First-principles data

GeSi3C3Sn [P3m1], uniaxial ε_[0001] = -3%, ε_⊥ = 0 | rMS-RPBEl | calculated E_gap 0.00 eV
CdHg7S6Se2 [P3m1] | AK13 | harmonic mean of the directional hole effective masses 0.219 mₑ
PuSe2 [P4/nmm], +1% isotropic strain within the (001) plane | LDA | net magnetic moment μ 1.64 μB/atom
SiGe [P-6m2], -0.75% isotropic strain within the (10-10) plane | TASK | harmonic mean of the directional hole effective masses 0.204 mₑ
Cd4HgSTe4 [Cm] | r2SCANh | calculated E_gap 1.15 eV
C5H7N11O6 [P-1], pressure: 1 GPa | HSE06+D3(BJ) (remark: doubtful: the cell isn't fully relaxed) | calculated minimum direct band gap 3.134 eV | harmonic mean of the directional hole effective masses 6.775 mₑ
Zr4SiC5 [R3m] | rev-vdW-DF2 | cell volume per atom 15.0 Å3/atom
Pb6CdS7 [I4/mmm] | r²SCAN | ΔE_f -0.67 eV/atom
Ga5NAs3P [R3m] | BEEF-vdW | ΔE_f -0.20 eV/atom
C20H19NO4 [P-1] | non-SCC DFTB+LJ (tight binding) | calculated E_gap 2.32 eV
AgZnNbO4 [I-4], on the lattice of AgZnVO4 | PBEsol | calculated E_gap 1.89 eV
rhombohedral perovskite LaAlO3 | HSE06 | calculated E_gap 5.50 eV [measured: band gap = 5.6 eV (single crystal, optical measurement)]
La2Ni3MnPb4 [P-4m2] | HSE06 (remark: not the ground state; doubtful) | spin polarization around the Fermi energy -0.36 %
hexagonal RhB | r²SCAN (remark: without LO-TO splitting) | maximum zone-center phonon frequency (no LO-TO splitting) 564 cm⁻¹
M-type LuTaO4 [C2/c], -1% biaxial strain in the (001) plane | HSE06 | maximum first-shell bond length around oxygen 1.952 Å | strain component in the direction normal to (001) 0.858 %
CoIrPt4Al8 [C2/m], -1.6% isotropic strain within the (010) plane | PET-OMAD-S (machine-learned potential) | strain energy 7.862 meV per atom | mean in-plane stress σ_∥ (positive = tensile) -5.436 GPa
GeSi7 [Cm], +0.8% isotropic strain within the (010) plane | GFN1-xTB (tight binding) (remark: doubtful) | effective mass of electrons 0.33 mₑ
ZrMo2Se8 [C2/m] | rev-vdW-DF2 | ΔE_f -0.35 eV/atom
Mg2Cu [Fm-3m] | PBEsol | D(E) averaged from about 0.2 eV below to about 0.2 eV above E_F 0.456 states/eV per atom | Fermi velocity averaged over the Fermi surface 9.722 10⁵ m/s | arithmetic mean of the Voigt and Reuss shear moduli 13.82 GPa | E_VRH 37.87 GPa | second-order elastic constant C11 79.52 GPa | second-order elastic constant C12 33.20 GPa
VF3 [Pm-3m], parallel (FM) spin order | AM05 | D(E) averaged from about 0.4 eV below to about 0.4 eV above E_F 0.592 states/eV per atom | spin polarization around the Fermi energy 99.93 % | largest single-site spin moment (m_max) 1.590 Bohr magnetons
RhTi7 [Fm-3m] | HSE06 (remark: doubtful: the average over energy may be far from the value at the Fermi level itself, and can even change the other way) | D(E) averaged from about 0.2 eV below to about 0.2 eV above E_F 1.152 states/eV per atom
Nb5Se4 [I4/m] | PBEsol | ΔE_f -0.77 eV/atom
Y2Pd4In3 [P-3m1] | SevenNet-l3i5 (machine-learned potential) | ΔE_f -0.72 eV/atom
CGeSi3 [Imm2] | PET-OMat-S (machine-learned potential) | Θ_D (elastic) 603.8 K
Li6UO6 [R-3m], uniaxial ε_[1-100] = +3%, ε_⊥ = 0 | PBEsol | lowest zone-center optical phonon frequency (negative if imaginary) 55.16 cm⁻¹ | ⟨ε_∞⟩ 3.194 | zero-frequency electronic refractive index (directional average) 1.787
CH7P7O4 [Pc], at 1.5 GPa | HSE06+D3(BJ) (remark: doubtful) | effective mass of electrons 2.26 mₑ
NaAg2AlF6 [Fm-3m] | LDA | effective mass of electrons 0.44 mₑ
LaScAl2O6 [Imm2], +0.8% biaxial strain in the (001) plane | vdW-DF | calculated E_gap 3.72 eV
SnSi4Ge4C [Cm] | r2SCAN+SOC | ΔE_f 0.20 eV/atom
SrCa3Po4 [Pm-3m], +1% isotropic strain within the (110) plane | HSE06 | strong-absorption onset (α = 10 μm⁻¹) 3.180 eV | reflectivity at 589 nm 22.57 % | refractive index at 589 nm 2.810 | optical constant k at λ = 589 nm 0.006 | refractive index at 193 nm 1.923 | optical constant k at λ = 193 nm 2.233
NbRuIrCu [Pmmm], +1.2% isotropic strain within the (001) plane | rMGGAC | calculated E_gap 0.00 eV
BaSrCo4P8 [P4/mmm] | PBEsol | cell volume per atom 16.6 Å3/atom